Simulation summary

With DFT (PBEsol), we obtain for orthorhombic CsO (caesium peroxide) (Immm) a lowest optical phonon at the zone centre (negative if imaginary) of 69.71 cm⁻¹. Calculations on cubic VFeSb with PET-OMat-S (machine-learned potential) yield a formation energy of -0.20 eV/atom. With DFT (PBEsol), we obtain for tetragonal BGaAl$_{2}$N$_{4}$ (I$\bar{4}$) a calculated smallest direct gap of 2.990 eV. In the lab, PbF2 (Fm-3m) shows a volume of 18.02 Å³/atom (diffraction). With DFT (PBE), we obtain for PbF2 (Fm-3m) a volume of 17.9 Å³/atom. Calculations on cubic CaMg$_{3}$O$_{4}$ (Pm$\bar{3}$m) with DFT (PBE) yield a shear modulus (Hill average) of 98.61 GPa, a Young's modulus (Hill average) of 237.2 GPa, a highest zone-centre vibration of the computed cell of 555.6 cm⁻¹, a Poisson's ratio (Hill average) of 0.203, a longitudinal speed of sound in a polycrystal of 8.890 km/s and a transverse speed of sound in a polycrystal of 5.430 km/s. With DFT (PBEsol), we obtain for trigonal RuAgCu$_{2}$ (P3m1) a volume of 13.3 Å³/atom. Calculations on CuAu-type InGaP$_{2}$ (+3% (001) biaxial strain, out-of-plane dimension fixed) with rev-vdW-DF2 yield an energy relative to the unstrained cell of 18.30 meV/atom and a mean in-plane stress, positive in tension of 4.027 GPa. In experiments on unstrained SrTe (Fm-3m), the smallest direct gap is 3.6 eV (optical spectroscopy). Calculations on rock salt strontium monotelluride (uniaxial strain ε = -1% along [001]) with DFT (PBEsol) yield a calculated band gap of 1.51 eV. Experimentally, unstrained AlAs (zincblende, F-43m) has an electron mass of 0.35 m_e (300 K). Calculations on cubic aluminium arsenide (uniaxial strain ε = -1.2% along [110]) with PBEsol+D3 (remark: doubtful) yield an electron effective mass of 0.30 m_e. Experiment gives CoGa (Pm-3m) a volume of 11.92 Å³/atom (diffraction). With LAK, we obtain for B2 CoGa (Pm$\bar{3}$m) a volume of 12.0 Å³/atom. With DFT (PBEsol), we obtain for cubic LuIn$_{3}$ (Pm$\bar{3}$m) a formation energy of -0.38 eV/atom. With PET-OMAD-S (machine-learned potential), we obtain for Li7Mg (P-6m2) a transverse speed of sound in a polycrystal of 2.193 km/s and an elastic Debye temperature of 271.1 K. With PBEsol on HSE06 bands with spin–orbit coupling, we obtain for 2H-SnS2 (P-3m1) a hole mobility at 300 K (in the basal plane) of 5.742 cm²/(V s), a hole mobility at 300 K (along c) of 35.84 cm²/(V s), a hole mobility at 300 K (in the strained plane, on average) of 5.742 cm²/(V s) and a hole mobility at 300 K (normal to the strained plane) of 35.84 cm²/(V s). With DFT-LDA, we obtain for cubic Laves phase LaAl2 (Fd-3m) a density of states within about 0.2 eV of the Fermi level of 0.636 states/eV per atom. As measured, Ir (Fm-3m) at ambient pressure has a longitudinal speed of sound of 5285 m/s (polycrystal, 293 K), a transverse speed of sound of 3.145 km/s (298 K, quasi-isotropic) and a Debye temperature of 430 K (moderate-temperature value). As measured, Ir (cubic, Fm-3m) at ambient pressure has a Poisson's ratio of 0.2495 (298 K). As measured, Ir (fcc, Fm-3m) at ambient pressure has a C44 of 256 GPa (298 K). Calculations on fcc Ir (Fm-3m) (at 12 GPa) with DFT (PBEsol) yield an elastic constant C44 of 317.1 GPa, a Poisson's ratio (Hill average) of 0.251, a longitudinal speed of sound in a polycrystal of 5.888 km/s, a transverse speed of sound in a polycrystal of 3.397 km/s and an elastic Debye temperature of 469.4 K. With DFT (PBEsol), we obtain for rhombohedral Ba$_{2}$SrAl$_{3}$Ge$_{3}$H$_{3}$ (R3) a density of 4.585 g/cm³, a mean distance to the nearest neighbour of 2.138 Å, a lattice constant a of 7.441 Å, a lattice constant c of 15.05 Å, a mean distance from Ba to its 3 nearest neighbours of 2.580 Å and a mean distance from Sr to its 3 nearest neighbours of 2.469 Å.